Computed values

Calculations on chalcopyrite CuAlS2 [I-42d] (+2% uniaxial strain along [100]) with PBE yield a volume of 18.9 Å³/atom. In the lab, unstrained CuAlS2 (I-42d) shows a volume of 18.38 Å³/atom (diffraction).
Calculations on ZnHgH₃F [Amm2] with PBE+D3(BJ) (remark: without LO-TO splitting) yield a highest zone-center phonon frequency of 1872 cm-1.
With PBE, we obtain for AgTaO₃ [Pm-3m] (on the lattice of KTaO3) (remark: without LO-TO splitting) a highest zone-center phonon frequency of 491 cm-1.
With PBE, we obtain for W2MoS6O3 [Cmmm] (at 2 GPa) a volume of 22.7 Å³/atom.